First-principles data

Q: What does HSE06 hybrid DFT give for the monoclinic wolframite scandium orthoniobate (001) surface (film 10.1 angstroms in thickness)?
A: The ionization energy is 7.79 eV.

Q: What does DFT-LDA give for the (100) surface of rutile SnO2 (P42/mnm) (7.2 Å film)?
A: The ionization energy is 8.30 eV.
Experiment gives SnO2 (rutile, P42/mnm) an ionisation energy of 8.5 eV.

Q: What does PBE0@PBE give for the alpha-quartz-type beryllium difluoride (0001) surface (film 12.2 angstroms in thickness)?
A: The ionization energy is 11.95 eV.

Q: What does HSE06 hybrid DFT give for the (11-20) surface of Al5P4As (R3m) (7.8 Å film)?
A: The ionization energy is 6.13 eV.

Q: What does PBE+D3 give for the ordered In0.5Ga0.5P0.5As0.5 (010) surface (Cm, monoclinic) (film 4.1 angstroms in thickness)?
A: The ionization energy is 5.60 eV.

Task: estimate the HSE03 result for the B1 calcium sulphide (110) surface (film 10.0 angstroms in thickness).
Answer: ionization energy 4.77 eV

Q: What does DFT-LDA give for the (11-20) surface of SnGeSSe (R3m) (6.0 Å film)?
A: The ionization energy is 5.23 eV.

Q: What does DFT (PBE) give for a nanosheet of gallium germanium telluride?
A: The ionization energy is 5.02 eV.

Q: What does optB88-vdW give for a neutral Te vacancy (site 2 of 2) in a sheet of MoSeTe (36-atom cell) (remark: doubtful)?
A: The ionization energy is 5.04 eV.

Task: estimate the DFT-LDA result for the (100) surface of Pb3STe2 (I4/mmm) (8.9 Å film).
Answer: ionization energy 4.77 eV

Q: What does DFT (PBEsol) give for the (110) surface of Sc3InN4 (P4/mmm) (6.8 Å film)?
A: The ionization energy is 3.96 eV.

Task: estimate the DFT (PBE) result for the wurtzite indium(III) antimonide (10-10) surface (film 16.2 angstroms in thickness).
Answer: ionization energy 4.51 eV
Experimentally, InSb (F-43m) has an ionisation energy of 4.77 eV (photothreshold).

Q: What does DFT-LDA give for a sheet of AuAlSe2 (Pmn21) (4 layers)?
A: The ionization energy is 4.94 eV.

Q: What does DFT-LDA give for a nanosheet of 3R-MoSSe (R3m, rhombohedral) (1-layer slab) (remark: doubtful)?
A: The ionization energy is 6.24 eV.

Task: estimate the PW91 result for the LaSi2TaO8 (100) surface (I-4m2, tetragonal) (film 3.4 angstroms in thickness).
Answer: ionization energy 6.56 eV

Task: estimate the DFT (PBEsol) result for the diamond cubic elemental tin (111) surface (3.8 Å layer with hydrogen surface passivation).
Answer: ionization energy 4.92 eV

Q: What does PW91 give for the Pb3S2Se (100) surface (C2/m, monoclinic) (film 19.3 angstroms in thickness)?
A: The ionization energy is 4.54 eV.

Task: estimate the PW91 result for the (001) surface of stishovite (SiO2) (P42/mnm) (8.1 Å film).
Answer: ionization energy 6.73 eV
As measured, SiO2 (amorphous) has an ionisation energy of 9.4 eV.

Q: What does DFT-LDA give for the ordered Si0.5Sn0.5 (100) surface (Imm2, orthorhombic) (8.4 Å layer with hydrogen surface passivation)?
A: The ionization energy is 4.57 eV.

Task: estimate the PBE0@PBE result for the CuPt-type In0.5Ga0.5P (11-20) surface (film 6.0 angstroms in thickness).
Answer: ionization energy 6.06 eV

Task: estimate the HSE06@PBE result for a (111) film of CaF2 (about 13 Å thick, with H for the outermost F).
Answer: ionization energy 6.81 eV

Q: What does HSE06@PBE give for the ordered Ga0.5Al0.5N (11-20) surface (P3m1, trigonal) (film 6.2 angstroms in thickness)?
A: The ionization energy is 6.67 eV.

Task: estimate the DFT (PBE) result for the ordered Cd0.5Zn0.5Te (110) surface (I-42d, tetragonal) (film 6.7 angstroms in thickness).
Answer: ionization energy 5.29 eV

Task: estimate the WC result for the Ge2N2O (010) surface (Cmc21, orthorhombic) (film 5.8 angstroms in thickness).
Answer: ionization energy 6.34 eV